When monoclinic Ag<sub>3</sub>CuNi<sub>2</sub>Sn<sub>2</sub> (Pm) is calculated with vdW-DF-cx, the calculated bandgap energy is 0.0 eV.
We ran MACE-MPA-0 (machine-learned potential) on HfTiGe2O8 (Cm) and found that its average volume per atom is 12 Å3/atom.
When hexagonal TaMnSi (P-62m) is calculated with PBEsol, the average volume per atom is 13 Å3/atom.
We ran PBEsol on trigonal ZrVN<sub>2</sub> (P-3m1) (-1.5% equibiaxial strain in (0001)) and found that its average volume per atom is 10 Å3/atom.
When ScGaZnO4 (Imma) is calculated with SevenNet-0 (machine-learned potential), the Voigt–Reuss–Hill shear modulus is 60.30 GPa, the Hill Young's modulus E<sub>H</sub> is 159.6 GPa, the ν<sub>H</sub> is 0.323, the aggregate compressional wave velocity V<sub>P</sub> is 6.790 km s⁻¹, the S-wave velocity of the polycrystalline material is 3.470 km s⁻¹ and the elastic Debye temperature θ<sub>D</sub> is 511.9 K.
When cubic GeSb (germanium antimonide) (Fm-3m) (+2% equibiaxial strain in (001)) is calculated with PBE (remark: doubtful), the density of states at the Fermi level is 0.554 states/eV per atom.
When tetragonal TaVS<sub>5</sub> (I4mm) (at 0.5 gigapascals) is calculated with optB88-vdW, the DOS within ~0.2 eV of E<sub>F</sub> is 0.607 states/eV per atom.
When orthorhombic Ag<sub>3</sub>Sn is calculated with LAK (remark: doubtful: the k-mesh, or the interpolation on it, may be too coarse), the DOS within ~0.2 eV of E<sub>F</sub> is 0.234 states/eV per atom.
When tetragonal NbMoC<sub>2</sub> (P4/mmm) is calculated with PET-MAD-S 1.6 (machine-learned potential) (remark: without LO-TO splitting), the highest-frequency Γ mode without LO–TO splitting is 473 cm-1.
We ran MACE-MPA-0 (machine-learned potential) on rhombohedral SrSi<sub>2</sub> (strontium disilicide) (R-3m) and found that its average volume per atom is 25 Å3/atom. Experimentally, SrSi2 (P4332) has a volume of 23.26 Å³/atom (diffraction).
When tetragonal RuCoSi<sub>2</sub> (P4/mmm) (-1.5% equibiaxial strain in (001)) is calculated with SevenNet-l3i5 (machine-learned potential), the energy difference ΔE with respect to the unstrained lattice is 1.462 meV per atom and the average in-plane normal stress (+ tensile, − compressive) is -1.230 GPa.
We ran optB88-vdW on B2 CoFe (Pm-3m) and found that its formation energy from the elements is 0.0 eV atom⁻¹.
We ran PBE on trigonal TlAlPAs (P3m1) (remark: without LO-TO splitting) and found that its highest-frequency Γ mode without LO–TO splitting is 357 cm-1.
We ran SevenNet-l3i5+D3(BJ) (machine-learned potential) on monoclinic InAlO<sub>3</sub> (C2/m) (at 4 gigapascals) and found that its average volume per atom is 12 Å3/atom.
When tetragonal Fe<sub>2</sub>Co<sub>3</sub>Ag<sub>3</sub> (P4mm) ([001] axis strained uniaxially by +1.5%) is calculated with r2SCAN+rVV10, the DOS within ~0.2 eV of E<sub>F</sub> is 0.640 states/eV per atom and the maximum local spin moment is 3.127 μB.
We ran PBEsol on cubic CuNi<sub>4</sub>AlSe<sub>8</sub> (F-43m) and found that its formation energy from the elements is -0.3 eV atom⁻¹.